DFT results

Calculations on FePdPtAg (#99) with r2SCAN meta-GGA yield a ħω_p of 6.08 eV, a r.m.s. Fermi speed of 6.69 ×10⁵ m/s, an electrical resistivity times electron MFP of 11.1 ×10⁻¹⁶ Ω m², a lowest free-carrier plasma energy of 5.95 eV, a highest plasma frequency ω_p in any direction of 6.35 eV and an electrical resistivity times electron mean free path (ρ·λ) for transport along the best axis of 10.4 ×10⁻¹⁶ Ω m².

With r2SCAN meta-GGA, we obtain for Sc2AlGe2 (#71) an imaginary part of the dielectric constant due to interband transitions at 0.5 eV of 18, an imaginary part of the dielectric constant due to interband transitions at 0.75 eV of 16, an imaginary part of the dielectric constant due to interband transitions at 1 eV of 21, an imaginary part of the dielectric constant due to interband transitions at 1.25 eV of 22, an imaginary part of the dielectric constant due to interband transitions at 1.5 eV of 21 and an imaginary part of the dielectric constant due to interband transitions at 2 eV of 18.

With r2SCAN meta-GGA, we obtain for K2UMoO6(IO3)2 (#14) a volume of 17.4 A^3/atom. Experiment gives it a volume of 17.19 Å³/atom (193 K, diffraction).

Calculations on Y2Cu (#62) with r2SCAN meta-GGA yield a minimum yttrium–copper bond distance d_min of 2.76 Å.

With r2SCAN meta-GGA, we obtain for La2Rh3ZnSi4 (#115) a L* (CIELAB colour) of 75, a CIELAB red-green coordinate a* of -1, a CIELAB yellow-blue coordinate b* of 8 and a colour coordinate C* (CIELAB) of 8.

Calculations on La5Sn2Bi2 (#64) with r2SCAN+rVV10 yield a calculated E_g of 0.00 eV.

With r2SCAN meta-GGA, we obtain for Cr2Rh8Pt (#12) a minimum chromium–rhodium bond distance d_min of 2.63 Å, a minimum Rh–Rh interatomic distance of 2.64 Å and a minimum rhodium–platinum bond distance d_min of 2.70 Å.

Calculations on Ba2Ag4In3Ga (P-4m2) with r2SCAN meta-GGA yield an imaginary part of the dielectric constant due to interband transitions at 0.5 eV of 58, an imaginary part of the dielectric constant due to interband transitions at 0.75 eV of 41, an imaginary part of the dielectric constant due to interband transitions at 1 eV of 32, an imaginary part of the dielectric constant due to interband transitions at 1.25 eV of 32, an imaginary part of the dielectric constant due to interband transitions at 1.5 eV of 23 and an imaginary part of the dielectric constant due to interband transitions at 2 eV of 12.

With r2SCAN+rVV10, we obtain for (C4H6O4)(CH4N2S)2 (#2) an energy offset between the first and second valence bands of 0.02 eV.

Calculations on SrPd2AlSn (#129) with r2SCAN meta-GGA yield a Fermi-level density of states of 0.57 per eV per atom.

With r2SCAN meta-GGA, we obtain for Sc2Pt3In5 (Cmc21) a n(Sc 3d) per atom summed over filled states of 1.7, a scandium 3d band centre (filled states only, Fermi level at zero) of -2.01 eV, a n(Pt 5d) per atom summed over filled states of 9.0, a platinum 5d band centre (filled states only, Fermi level at zero) of -3.54 eV, a n(In 5s) per atom summed over filled states of 1.1 and an indium 5s band centre (filled states only, Fermi level at zero) of -6.08 eV.

Calculations on TcI2Cl2 (#71) with r2SCAN+rVV10 yield an E_hull of 11 meV atom⁻¹, a cohesive energy (E_coh) of 3.05 eV/atom, a volumetric mass density of 5.01 g cm⁻³ and a ΔE_f with SOC of -0.614 eV/atom.